First-principles data

r2SCAN run on AgMg2GaSe4 [No. 31] finished: theoretical band gap = 2.08 eV
r2SCAN run on RbGe [No. 142] finished: theoretical band gap = 1.31 eV
r2SCAN run on Hf2ZrC2 [No. 166] finished: theoretical band gap = 0.00 eV
HSE06 run on monoclinic Y2O3 [C2/m] finished: theoretical band gap = 5.61 eV; vs experiment: Y2O3 (Ia-3): band gap = 5.6 eV (approximate)
HSE06 run on Ag2HgGeSe2S2 [No. 31] finished: theoretical band gap = 1.04 eV
r2SCAN run on Hf2ZnN [No. 194] finished: theoretical band gap = 0.00 eV
r2SCAN run on Ag2CdSiTe2Se2 [No. 1] finished: theoretical band gap = 1.08 eV
HSE06 run on Sr2Cu2ZnO2S2 [No. 139] finished: theoretical band gap = 2.27 eV; vs experiment: band gap = 2.5 eV
r2SCAN run on ZrTa2Al4 [No. 139] finished: theoretical band gap = 0.00 eV
HSE06 run on NiTeO3 [No. 62] finished: theoretical band gap = 3.80 eV
HSE06 run on MgAl2Si2O8 [No. 2] finished: theoretical band gap = 6.66 eV
HSE06 run on LiBa3Zr5Ta3O21 [No. 36] finished: theoretical band gap = 4.72 eV
HSE06 run on CsErCdTe3 [No. 63] (remark: 4f levels left out) finished: theoretical band gap = 2.20 eV
r2SCAN run on V8Be [No. 139] finished: theoretical band gap = 0.00 eV
HSE06 run on BaSrZnP2 [Cmc21] finished: theoretical band gap = 1.28 eV
r2SCAN run on Ga2SiTe [No. 115] finished: theoretical band gap = 0.52 eV
DD-RSH-CAM with spin-orbit coupling run on RbNaTa2O6 [No. 225] finished: theoretical band gap = 4.50 eV
HSE06 run on wurtzite-derived Zn2PN3 finished: theoretical band gap = 4.15 eV; vs experiment: band gap = 3.7 eV (powder, diffuse reflectance)
HSE06 run on Li2B2S5 [No. 63] finished: theoretical band gap = 3.47 eV
HSE06 with spin-orbit coupling run on CdGa4Sb4Se [No. 160] finished: theoretical band gap = 0.56 eV
r2SCAN run on Th7Ir3 [No. 186] finished: theoretical band gap = 0.00 eV; vs experiment: band gap = 0 eV (D10_2, a metal, no gap)
r2SCAN+rVV10 run on Hg3SeS2 [Imm2] finished: theoretical band gap = 0.00 eV
HSE06 run on ScSnH [No. 62] finished: theoretical band gap = 0.00 eV
r2SCAN+U run on triclinic perovskite BiNiO3 finished: theoretical band gap = 0.89 eV; vs experiment: band gap = 1.1 eV (triclinic distorted perovskite, powder, soft X-ray emission and absorption)
HSE06 run on AlSiCN [No. 156] finished: theoretical band gap = 4.42 eV
HSE06 run on Ti3GeO8 [No. 10] finished: theoretical band gap = 3.19 eV
HSE06 run on CsTe2O6 [R-3m] finished: theoretical band gap = 1.76 eV; vs experiment: band gap = 1.36 eV (powder, diffuse reflectance)
r2SCAN+rVV10 run on RbSn3As3 [No. 62] finished: theoretical band gap = 0.76 eV
HSE06 run on MgZrO3 [No. 161] finished: theoretical band gap = 6.51 eV
r2SCAN+rVV10 run on Ca3BiN [No. 194] finished: theoretical band gap = 1.15 eV
HSE06 run on AsSe2 [No. 5] finished: theoretical band gap = 1.75 eV
GW (G0W0 from r2SCAN) run on As2Te2S [No. 166], start: r²SCAN finished: theoretical band gap = 0.94 eV